Computed values

| compound | space group | case | method | remark | result | lab value |
|---|---|---|---|---|---|---|
| cubic MnCo2Ge | No. 225 | Ni substitutional on Co (Ni(Co)), 25% Ni | DFT-r2SCAN | doubtful: the average over energy may be far from the value at the Fermi level itself, and can even change the other way | spin polarisation of the electronic states near the Fermi level 72.01 % | - |
| trigonal Pb2MgSeTe2 | No. 156 | neutral Pb vacancy (V(Pb)) (next to 6 Te), 24-atom cell | DFT-PBEsol | - | avg. 1NN radial relaxation around the defect (+ outward, − inward) -0.050 Å; maximum host-atom displacement 0.211 Å | - |
| tetragonal Hf2ZrCN2 | No. 139 | Ti substitutional on Zr (Ti(Zr)), 1 in 5 | DFT-PBE | - | density of states N(E) averaged over approximately EF ± 0.4 eV 0.233 states/eV per atom | - |
| NiSi2 | Fm-3m | (111) surface, 6.2 Å film | DFT-PBE | - | density of states N(E) averaged over approximately EF ± 0.2 eV 0.429 states/eV per atom | - |
| cubic Nb3Sb | No. 223 | - | DFT-r2SCAN | - | Poisson's ratio (Voigt–Reuss–Hill average) 0.294; isotropic aggregate VP 5.716 km s⁻¹; aggregate shear-wave velocity VS 3.086 km s⁻¹; elastic Debye temperature θD 388.4 K | Debye temperature = 345 K (by calorimetry) |
| SnSb2S2Te2 | - | neutral S antisite on the Te site (S(Te)) (next to 3 Sb) in a sheet, under -0.5% of biaxial strain in its plane, 28-atom cell, from the pure elements | DFT-PBEsol | - | ΔEf -0.23 eV | - |
| monoclinic CoAl7 | No. 10 | - | PET-OMat-S (machine-learned potential) | without LO-TO splitting | highest phonon wavenumber at q = 0 (without LO–TO splitting) 399 cm-1 | - |
| (001) monoclinic IrCo surface | No. 12 | 8.6 Å film | DFT-PBEsol | doubtful | magnetic moment per atom 0.78 Bohr magnetons per atom | - |
| (110) tetragonal CoFe3 surface | No. 123 | 7.9 Å film | PW91 | doubtful: it includes the strain energy of another functional's geometry | surface energy σ 2.59 J m⁻² | - |
| CdO | Fm-3m | (110) surface, 8.3 Å film | r2SCAN+rVV10 | - | vacuum work function 4.96 eV | - |
| wurtzite BP | P63mc | (11-20) surface, 8.0 Å film | LAK | - | VBM depth below vacuum 5.99 eV | - |
| orthorhombic Ga5PAs2Sb2 | No. 44 | - | PET-MAD-S 1.6 (machine-learned potential) | without LO-TO splitting | highest phonon wavenumber at q = 0 (without LO–TO splitting) 337 cm-1 | - |
| monoclinic ScInAl2Zn2O8 | No. 6 | - | DFT-PBE | - | density ρ 4.919 g/cm3; mean nearest-neighbour (NN) spacing 1.958 Å; cell length a 5.674 Å; b 3.270 Å; unit-cell parameter c 8.812 Å; lattice angle β of the conventional cell 102.6 ° | - |
| trigonal InGaN2 | No. 156 | C substitutional on N (C(N)) (next to 4 Ga), under +2.4% of biaxial strain in the (0001) plane (on the ordered crystal's own axes), 25% C | DFT-PBEsol | - | cell length a 3.435 Å; unit-cell parameter c 11.05 Å; average distance from the dopant site to its 4 nearest neighbors 2.062 Å; ΔV/V (per-atom volumes) 1.952 % | - |
| (001) gamma-SnF2 surface | - | 10.2 Å film | PBE0@PBE | - | calculated minimum direct band gap 4.627 eV | - |
| monoclinic W3GeSi5 | No. 8 | As substitutional on Si (As(Si)) (site 1 of 5), 1 in 15 | DFT-PBEsol | - | density of states N(E) averaged over approximately EF ± 0.4 eV 0.182 states/eV per atom | - |